Computed values

At the Stillinger-Weber (force field) level, CdHgSeTe (I-4m2) shows a transverse speed of sound in a polycrystal of 1.689 km/s and an elastic Debye temperature of 179.5 K.
According to DFT (PBEsol), Al3PAsSb (P3m1) has a transverse speed of sound in a polycrystal of 3.201 km/s and an elastic Debye temperature of 367.5 K.
At the DFT (PBEsol) level, ZnCaCd2Mg2Se6 (Cm) shows a transverse speed of sound in a polycrystal of 1.626 km/s and an elastic Debye temperature of 181.5 K.
At the r2SCAN meta-GGA level, Ta2YLaO8 (C2) shows a transverse speed of sound in a polycrystal of 2.979 km/s and an elastic Debye temperature of 421.1 K.
According to WC, Ga5PAs4 (I-4) has a transverse speed of sound in a polycrystal of 2.940 km/s and an elastic Debye temperature of 344.4 K.
According to DFT (PBE), K2Rb2Se3S3 (Cm) has a transverse speed of sound in a polycrystal of 1.578 km/s and an elastic Debye temperature of 164.0 K.
According to DFT (PBEsol), LiAuO (Cmme) has a transverse speed of sound in a polycrystal of 1.118 km/s and an elastic Debye temperature of 155.3 K.
According to PET-OMat-S (machine-learned potential), 3C-carborundum has a transverse speed of sound in a polycrystal of 7.640 km/s and an elastic Debye temperature of 1143 K. As measured, it has a Debye temperature of 1200 K (3C). As measured, SiC (phase not stated) has a transverse speed of sound of 7.57 km/s (typical polycrystalline ceramic, density 3.16 g/cm3).
According to DFT (PBEsol), titanium orthosilicate (TiSiO4) (C2) has a transverse speed of sound in a polycrystal of 2.578 km/s and an elastic Debye temperature of 319.3 K.
According to DFT (PBEsol), AgYOS (Pmm2) has a transverse speed of sound in a polycrystal of 2.561 km/s and an elastic Debye temperature of 325.4 K.
According to PET-OMat-S (machine-learned potential), CoCu (C2/m) (C2/m order) has a transverse speed of sound in a polycrystal of 2.754 km/s and an elastic Debye temperature of 408.9 K.
According to DFT-LDA, rock-salt InN (Fm-3m) has a transverse speed of sound in a polycrystal of 3.568 km/s and an elastic Debye temperature of 509.9 K. Experimentally, InN (P63mc) has a Debye temperature of 660 K (298 K).
According to DFT (PBE), Zn3CdO4 (Amm2) has a transverse speed of sound in a polycrystal of 2.291 km/s and an elastic Debye temperature of 318.6 K.
According to DFT (PBE), WHf (Cmmm) has a transverse speed of sound in a polycrystal of 1.919 km/s and an elastic Debye temperature of 243.4 K.
At the DFT (PBE) level, MgPbSSe (Pmm2) shows a transverse speed of sound in a polycrystal of 1.961 km/s and an elastic Debye temperature of 217.7 K.
According to r2SCAN meta-GGA, AlIn2N3 (Immm) has a transverse speed of sound in a polycrystal of 4.122 km/s and an elastic Debye temperature of 607.9 K.
At the DFT (PBEsol) level, Al4Ga2PAs5 (P3m1) shows a transverse speed of sound in a polycrystal of 3.174 km/s and an elastic Debye temperature of 372.9 K.
According to SevenNet-l3i5 (machine-learned potential), YSc2In2N5 (Cmmm) has a transverse speed of sound in a polycrystal of 3.906 km/s and an elastic Debye temperature of 551.8 K.
At the DFT (PBEsol) level, SiGe (Pmma) shows a transverse speed of sound in a polycrystal of 3.789 km/s and an elastic Debye temperature of 450.3 K.
According to PET-MAD-S 1.6 (machine-learned potential), NbTaC2 (Fd-3m) has a transverse speed of sound in a polycrystal of 3.432 km/s and an elastic Debye temperature of 507.5 K.
According to DFT (PBEsol), CSi7 (Pm) has a transverse speed of sound in a polycrystal of 5.065 km/s and an elastic Debye temperature of 648.8 K.
According to DFT (PBEsol), CSi3 (Cmcm) has a transverse speed of sound in a polycrystal of 4.546 km/s and an elastic Debye temperature of 617.4 K.
At the DFT (PBEsol) level, Sn2ZrBa3O9 (P4/mmm) shows a transverse speed of sound in a polycrystal of 3.747 km/s and an elastic Debye temperature of 510.8 K.
According to GFN1-xTB (tight binding), Al2PAs (R3m) has a transverse speed of sound in a polycrystal of 3.294 km/s and an elastic Debye temperature of 393.8 K.
According to PET-OMat-S+D3(BJ) (machine-learned potential), InScN2 (P3m1) has a transverse speed of sound in a polycrystal of 4.152 km/s and an elastic Debye temperature of 599.8 K.
At the DFT (PBEsol) level, Mo2Co (Fmmm) shows a transverse speed of sound in a polycrystal of 2.874 km/s and an elastic Debye temperature of 404.8 K.
At the GFN1-xTB (tight binding) level, R8 elemental silicon (R-3) shows a transverse speed of sound in a polycrystal of 4.303 km/s and an elastic Debye temperature of 524.9 K. As measured, Si (cubic, Fd-3m) has a transverse speed of sound of 5.344 km/s (0 K). As measured, Si (diamond, Fd-3m) has a Debye temperature of 640 K (300 K).
According to DFT (PBEsol), Ta2SiGe (Pmmm) has a transverse speed of sound in a polycrystal of 2.580 km/s and an elastic Debye temperature of 341.5 K.
According to DFT (PBEsol), Zn2CdMg2Se5 (Imm2) has a transverse speed of sound in a polycrystal of 2.044 km/s and an elastic Debye temperature of 234.0 K.
At the DFT (PBE) level, Cu7InO4 (C2/m) shows a transverse speed of sound in a polycrystal of 1.180 km/s and an elastic Debye temperature of 163.3 K.
At the DFT (PBE) level, C40 vanadium disilicide (P6422) shows a transverse speed of sound in a polycrystal of 5.654 km/s and an elastic Debye temperature of 792.5 K. Experimentally, it has a transverse speed of sound of 5.54 km/s (by ultrasonic measurement) and a Debye temperature of 665 K (calorimetric, low-temperature specific heat).
At the r2SCAN meta-GGA level, fluorite-type PtSn2 (Fm-3m) (remark: doubtful) shows a transverse speed of sound in a polycrystal of 1.619 km/s and an elastic Debye temperature of 191.9 K.